DFT results

With PBEsol, we obtain for Ir3AgZn2Al2 (P4/mmm) a bulk resistivity at room temperature of 6.2 μΩ cm. Calculations on TlGeI2Cl (Cm) with r2SCAN+rVV10 yield a static dielectric constant ε_0 of 37.8. Calculations on SrAuSiH (P3m1) with r2SCAN yield an average volume per atom of 18.2 Å³ per atom. Calculations on MgCoB (Pnma) with r2SCAN (remark: the magnetic order is undecided) yield a maximum local magnetic moment of 0.27 μB, a magnetic polarization J of 0.00 T, an absolute spin polarisation at the Fermi level of 0.0 % and an E(lowest non-FM order) − E(FM) of -1 meV per magnetic atom. With r2SCAN, we obtain for PdBe4Zn (P6_3mc) a magnetization M of 0.00 μB/atom. Calculations on Mg2Zn2Nb2O9 (P-3c1) with r2SCAN+rVV10 yield a crystallographic density D_x of 5.22 g/cm3, a formation energy ΔE_cp relative to the most competing phases of 17 meV/atom and a cohesive energy of the solid of 5.74 eV per atom. With r2SCAN, we obtain for MgIn2Sn2 (C2/m) a calculated E_gap of 0.00 eV. With r2SCAN+rVV10, we obtain for TlIO3 (R3m) a ΔH_f of -0.60 eV per atom. As measured, it has a formation enthalpy of -267.4 kJ/mol (298.15 K, evaluated thermochemical data). With PBEsol, we obtain for ScZrRh5P2 (P4/mmm) (wavelength: 450, thickness: 10) a C* of 1, a flat-surface solar absorptance of 41 %, a luminous transmittance in daylight (10 nm film) of 17 %, a hyperbolic bandwidth of 0.00 eV and a difference in reflectivity between polarization directions at a wavelength of 450 nm of 1 points. Calculations on PrPd2Hg4Tl3 (I-4m2) with a learned potential, Reuss's bound at 300 K, on a structure that the potential relaxed and DFT didn't yield a MLFF Reuss bound on the bulk modulus at T = 300 K of 65.2 GPa. With HSE06, we obtain for K2ZnSnSe4 (I-42m) a calculated smallest direct band-gap energy E_g,dir of 2.80 eV. Calculations on Ba2CdWO6 (I4/m) with a calculation of effective masses (r2SCAN on HSE06's structure, without spin-orbit coupling) yield a hole effective mass in the lightest direction of 0.99 m_0, a hole effective mass in the heaviest direction of 1.02 m_0, an energy separation between the highest and second-highest valence bands at the VBM k-point of 0.34 eV, a smallest splitting between the lowest and next conduction bands near the conduction band minimum of 0.42 eV and a minimum VB1–VB2 splitting over states near the VBM of 0.00 eV. Calculations on CsCo2TaSe6 (P-31m) with HSE06 yield a calculated smallest direct band-gap energy E_g,dir of 0.91 eV. Calculations on PtCu4Al2 (C2/m) with r2SCAN yield a flat-surface solar absorptance of 29 %, a plasmonic FOM (−Re ε/Im ε) at 800 nm of 1.42, a R at 800 nm of 81 %, a luminous transmittance in daylight (10 nm film) of 43 %, a difference in reflectivity between polarization directions at a wavelength of 800 nm of 10 points and a ratio of the two largest principal plasma energies (smaller/larger) of 0.80. With PBE, from the optical spectrum, we obtain for Ca2AuIn (Fm-3m) (wavelength: 633, thickness: 10) a Drude plasma energy ħω_p of 6.12 eV. With r2SCAN+rVV10, we obtain for MgCdSi2As4 (Pc) a ΔH_f of -0.30 eV per atom.